Calculated properties

Compound & Symmetry & System & Theory & Remark & Result & experiment \\
\hline
monoclinic Sr$_{2}$K$_{3}$TlO$_{4}$ & #8 & - & rVV10 & - & m$_{e}$* 1.14 mₑ & - \\
Ca2AgCuP2 & P-6m2 & - & r2SCAN meta-GGA & - & ΔE$_{f}$ -0.89 eV/atom & - \\
MgHgTe2 & P-4m2 & - & GGA-PBEsol & - & lowest optical phonon frequency at Γ (imaginary shown as negative) 29.18 cm^-1 & - \\
orthorhombic Ag$_{2}$SOH$_{2}$ & #31 & - & B3LYP & - & computed smallest direct gap 2.531 eV & - \\
Ruddlesden–Popper LiLaTiO$_{4}$ & - & - & CAM-B3LYP & - & computed smallest direct gap 7.310 eV & - \\
BaRuCoAs2 & I-4m2 & - & PBEsol+DMFT & - & computed band gap 0.00 eV & - \\
BaPdPt2O6 & Cmmm & - & GGA-PBEsol & - & lowest optical phonon frequency at Γ (imaginary shown as negative) 73.25 cm^-1 & - \\
hexagonal RhSn & #194 & keeping the RhBi lattice & PET-OMAD-S (machine-learned potential) & - & lowest optical phonon frequency at Γ (imaginary shown as negative) 103.8 cm^-1 & - \\
monoclinic KBaBO$_{3}$ & #12 & - & HSE06 hybrid DFT & - & mean atomic volume 15.5 Å³ per atom & - \\
CuMgZnAlS4 & I-4 & - & DFT-LDA & - & computed band gap 2.04 eV & - \\
tetragonal CaRh$_{2}$Zn$_{2}$B & #123 & - & DFT-LDA & - & electronic DOS in a window of about ±0.2 eV centered on the Fermi energy 0.376 states/eV per atom & - \\
tetragonal LiTaN$_{2}$ & #122 & - & SOGGA11 & - & average electronic part of the relative permittivity 6.189; direction-averaged n(0) 2.488; birefringence Δn (n$_{e}$ − n$_{o}$) 0.237 & - \\
monoclinic Sc$_{2}$In$_{2}$Se$_{5}$S & #8 & - & rVV10 & - & computed band gap 0.55 eV & - \\
monoclinic ordered HgGa$_{0.5}$Al$_{0.5}$ & #12 & - & HSE06 hybrid DFT & - & electronic DOS in a window of about ±0.2 eV centered on the Fermi energy 0.338 states/eV per atom; shear modulus (VRH average) 13.68 GPa; E$_{Hill}$ 37.55 GPa; Poisson's ratio ν$_{H}$ in the Hill approximation 0.372; longitudinal wave velocity of the polycrystalline aggregate 2.602 km/s; aggregate shear-wave velocity V$_{S}$ 1.175 km/s & - \\
AsI₆InRb₂ & R3, rhombohedral & at 1 GPa & HISS+SOC & - & mean atomic volume 40.8 Å³ per atom & - \\
cubic Ag$_{3}$Cd & #221 & - & r2SCAN meta-GGA & - & lowest optical phonon frequency at Γ (imaginary shown as negative) 99.88 cm^-1 & - \\
tetragonal Cu$_{2}$CdGeTe$_{4}$ & #121 & - & DFT-LDA & - & lowest optical phonon frequency at Γ (imaginary shown as negative) 44.69 cm^-1 & - \\
tetragonal Mg$_{2}$ScZrAu$_{2}$Cu$_{2}$ & #115 & keeping the Mg$_{2}$ScZrAu$_{2}$Ag$_{2}$ lattice & r2SCAN meta-GGA & - & phonon-induced electrical resistivity parallel to the basal plane at 300 K 39.09 μΩ-cm; phonon-induced electrical resistivity in the c direction at 300 K 33.42 μΩ-cm; electron-phonon coupling parameter 0.698; electron mean free path λ (300 K) 3.634 nm & - \\
orthorhombic iron monoxide & #63 & - & MACE-MPA-0 (machine-learned potential) & doubtful & mean atomic volume 13.0 Å³ per atom & FeO (R-3m): volume = 10.07 Å³/atom (8 K, diffraction) \\
KLuO2 & P63/mmc & - & GGA-PBEsol & - & ΔE$_{f}$ -2.84 eV/atom & - \\
tetragonal Ag$_{8}$Al & #139 & biaxial ε$_{∥}$ = +3%, (110) plane & GGA-PBEsol & - & lowest optical phonon frequency at Γ (imaginary shown as negative) 73.04 cm^-1 & - \\
triclinic ZnPbSn$_{2}$P$_{3}$Sb & #1 & biaxial ε$_{∥}$ = -0.5%, (100) plane & GGA-PBEsol & - & mean atomic volume 26.6 Å³ per atom & - \\
two-layer pseudowollastonite (monocalcium silicate) & #15 & - & GGA-PBEsol & - & lowest optical phonon frequency at Γ (imaginary shown as negative) 64.69 cm^-1; average electronic part of the relative permittivity 2.910; direction-averaged n(0) 1.706 & refractive index = 1.615 (α, pseudowollastonite) \\
TiCuAl & Imma & - & HISS & - & electronic DOS in a window of about ±0.2 eV centered on the Fermi energy 0.334 states/eV per atom; spin polarization ratio near the Fermi energy 7.48 %; largest on-site spin moment 1.261 μB & - \\
tetragonal LiIn$_{2}$AsTe$_{2}$ & #119 & - & r2SCAN+D4 & doubtful & average electronic part of the relative permittivity 8.020; direction-averaged n(0) 2.832 & - \\
cubic Ba$_{3}$RaF$_{8}$ & #221 & - & HSE06+BSE & - & real part of the complex refractive index at 589 nm with excitonic effects 1.603 & - \\
NaCd2AlSe3S & Cm & - & r2SCAN meta-GGA & doubtful & directionally averaged hole effective mass (harmonic mean) 0.751 mₑ & - \\
D019 WCo$_{3}$ & #194 & biaxial ε$_{∥}$ = -1.5%, (10$\bar{1}$0) plane & CHGNet 0.3.0 (machine-learned potential) & - & total energy per atom referenced to zero strain 5.616 meV atom⁻¹; average in-plane stress (tensile positive) -4.979 GPa & - \\
orthorhombic TiMo$_{2}$TaSi$_{4}$ & #25 & +3% uniaxial deformation along [010], cell otherwise fixed & r2SCAN meta-GGA & without LO-TO splitting & top zone-centre optical mode 385 cm^-1 & - \\
AgSnGaF6 & P312 & -2% biaxial strain in the (11-20) plane & HSE06+BSE & - & E$_{b}$ (lowest direct exciton) 1.638 eV & - \\
V2AlC & R-3m & - & HSE06 hybrid DFT & - & ΔE$_{f}$ -0.54 eV/atom & V2AlC (P63/mmc): formation enthalpy = -188.3 kJ/mol (298 K, from measured equilibrium temperature) \\
rhombohedral CAl$_{4}$Cl$_{6}$O & #160 & - & SevenNet-0+D3(BJ) (machine-learned potential) & without LO-TO splitting & top zone-centre optical mode 2255 cm^-1 & - \\